1. Zr2Fe3Ni (No. 194), V_Zr (q = 0) defect, 36-atom cell: HISS (remark: doubtful: the run may have ended in a false, metastable or unconverged electronic or spin state) DOS within ~0.4 eV of E_F 0.478 states/eV per atom, spin polarization around the Fermi energy 10.41 %, total spin magnetic moment of the cell 4.372 μ_B, maximum local spin moment 3.120 μ_B
2. InAl4As3Sb2 (Cm): DFT-PBEsol m_e* 0.08 mₑ
3. (001) EuI2 surface (No. 62), 8.2 Å film: DFT-r2SCAN surface formation energy 0.4 J/m²
4. In2Ga2PSb3 (No. 38), Ge_Ga defect (next to 4 Sb), 1 in 8: DFT-HSE06 calculated gap between the highest occupied and lowest unoccupied levels 0.000 eV
5. orthorhombic perovskite CdSnO3, Ga_Sn defect, 1 in 8: DFT-HSE06 calculated widest gap in the density of states around E_F 2.077 eV, calculated gap between the highest occupied and lowest unoccupied levels 0.368 eV, total spin magnetic moment of the cell 1 μ_B, maximum local spin moment 0.247 μ_B; vs measured: undoped CdSnO3 (Pnma): optical gap 3.0 eV (at an unstated temperature)
6. Ga2B5N6P (R3m): PET-OMAD-S (machine-learned potential) K_0 248 GPa
7. (0001) LaYO3 surface (No. 148), 10.2 Å film: DFT-PBEsol ionization potential (IP) 2.7 eV
8. ZrFeNiSi2 (I-4m2): DFT-PBEsol DOS within ~0.2 eV of E_F 0.594 states/eV per atom, Hill-averaged shear modulus G_H 108.9 GPa, modulus of elasticity (Hill average) 275.3 GPa, elastic tensor component C11 309.1 GPa, elastic tensor component C12 131.9 GPa, elastic tensor component C13 133.7 GPa